Computed values

Formula & Space group & System & Theory & Remark & Result & experiment \\
\hline
PtCoAl & C2/m & - & RPA@PBEsol & doubtful: it includes the strain energy of another functional's geometry & ΔEf -0.60 eV per atom & - \\
CV2 & P-3m1, no. 164 & +1.2% uniaxial deformation along [0001] & DFT (PBEsol) & - & atomic volume 10.7 Å^3/atom & unstrained CV2 (Pbcn): volume = 10.99 Å³/atom (diffraction) \\
Sc2CdS4 thiospinel & - & - & revTPSS & - & direction-averaged hole mass mh (harmonic mean) 0.450 m₀ & - \\
La2Pd4CuGa3 & P-4m2, no. 115 & - & PET-OMat-S (machine-learned potential) & - & lowest q = 0 optical phonon frequency ν_opt (minus sign if imaginary) 33.27 cm-1 & - \\
Au2NiSn & R3m, no. 160 & under +3.6% shear between [1-100] and [0001] & r2SCAN meta-GGA & - & density of electronic states g(E) within roughly 0.2 eV on either side of the Fermi level 0.521 states/eV per atom; mean Fermi speed 6.495 10⁵ m/s; E_strain 0.961 meV per atom; shear stress τ 0.499 GPa & - \\
OCl2 & I41/amd, no. 141 & - & vdW-DF2 & - & effective mass of electrons 0.48 m₀ & - \\
NaHSe & P21/m, no. 11 & under +2.25% shear between [001] and [010] & HSE06 hybrid DFT & - & effective mass of electrons 0.28 m₀ & - \\
SnGe4C7 & P3m1 & - & GFN1-xTB (tight binding) & - & atomic volume 11.3 Å^3/atom & - \\
Cd3Be3Se2Te4 & Cm & - & MACE-MPA-0 (machine-learned potential) & without LO-TO splitting & highest Γ-point phonon frequency 475 cm-1 & - \\
HfZrN2O & I4mm, no. 107 & same cell size and shape as HfTiN2O & DFT (PBEsol) & - & calculated energy band gap 1.56 eV & - \\
InAl7As7Sb & Cm, no. 8 & - & DFT (PBEsol) & doubtful & effective mass of electrons 0.35 m₀ & - \\
LaIrRhPt3 & Imma, no. 74 & - & r2SCAN+rVV10 & - & density of electronic states g(E) within roughly 0.4 eV on either side of the Fermi level 0.689 states/eV per atom & - \\
FeRh4ZnSn2 & P4/mmm, no. 123 & - & DFT (PBEsol) & not the ground state & density of electronic states g(E) within roughly 0.2 eV on either side of the Fermi level 0.630 states/eV per atom; spin polarisation near the Fermi level -59.86 %; maximum site-projected spin moment 3.081 μ_B; magnetocrystalline anisotropy energy (positive for an easy axis) -0.053 meV per atom; magnetocrystalline anisotropy energy per unit volume (positive values favor an easy axis) -0.575 MJ/m³; orbital part of the moment on the most strongly magnetic element 0.105 μ_B & - \\
Ta5Mn3 & P4/mmm, no. 123 & +2.25% uniaxial deformation along [001] & TM & - & calculated energy band gap 0.00 eV & - \\
Zn2Ti2SnO8 & C2/m, no. 12 & - & r2SCAN meta-GGA & doubtful & direction-averaged hole mass mh (harmonic mean) 1.709 m₀ & - \\
Al4As3Sb & R3m & +1% uniaxial strain along [0001] & DFT (PBEsol) & - & calculated energy band gap 0.52 eV & - \\
ZrPd2NiSi4 & Pm, no. 6 & - & DFT (PBEsol) & - & density of electronic states g(E) within roughly 0.2 eV on either side of the Fermi level 0.364 states/eV per atom & - \\
Hf2Zr2S7Se & P3m1 & - & r2SCAN+D3(BJ) & - & atomic volume 22.8 Å^3/atom & - \\
CS14 & R-3m, no. 166 & pressure: 6 GPa & rVV10 & - & calculated smallest direct gap 2.073 eV & - \\
CoPtZnO4 & Imma & - & DFT (PBEsol) & - & ΔEf -0.89 eV per atom & - \\
BaSrLa2N2O2 & R3m, no. 160 & R3m ordering, 10% unlike pairs & HSE06 hybrid DFT & - & density 6.009 g/cm^3; mean nearest-neighbour (NN) spacing 2.503 angstrom; a-axis lattice constant 3.768 angstrom; cell length c 75.88 angstrom & - \\
AgCu4PdSn2 & Pmm2, no. 25 & - & PET-OMat-S (machine-learned potential) & - & lowest q = 0 optical phonon frequency ν_opt (minus sign if imaginary) 77.93 cm-1 & - \\
rocksaline MgMoN2 & - & - & r2SCAN meta-GGA & - & effective mass of electrons 0.59 m₀ & - \\
Ba3SrPd2O6 & C2, no. 5 & - & r2SCAN meta-GGA & - & effective mass of electrons 0.55 m₀ & - \\
K2MoOCl5 & I4mm & -2% uniaxial strain along [100] & HSE06 hybrid DFT & - & magnetic moment per atom 0.11 μ_B/atom & - \\
EuPt4Ag & F-43m, no. 216 & - & DFT (PBEsol) & not the ground state & atomic volume 17.7 Å^3/atom & - \\
Sn2HgBi2 & I4/mmm, no. 139 & - & HSE06 hybrid DFT & - & calculated energy band gap 0.00 eV & - \\
ZnSnGePAs & P1, no. 1 & -1% (001) biaxial strain & optB88-vdW & - & density of electronic states g(E) within roughly 0.2 eV on either side of the Fermi level 0.051 states/eV per atom & - \\
Gd2O2Te & I4/mmm, no. 139 & - & r2SCAN meta-GGA & - & calculated energy band gap 1.43 eV & - \\
HgMg3Se3Te & P3m1, no. 156 & - & PET-OMat-S (machine-learned potential) & - & GH 13.53 GPa; Young's modulus E in the Hill approximation 36.54 GPa; elastic tensor component C11 61.64 GPa; elastic tensor component C12 32.86 GPa; elastic tensor component C13 30.52 GPa; elastic tensor component C33 55.08 GPa & - \\
Hf4C2AsSe & P-6m2, no. 187 & - & DFT (PBEsol) & - & atomic volume 15.5 Å^3/atom & - \\
ZnTi2O4 & Cmcm, no. 63 & same cell size and shape as ZnAl2O4 & DFT (PBEsol) & - & calculated energy band gap 0.00 eV & - \\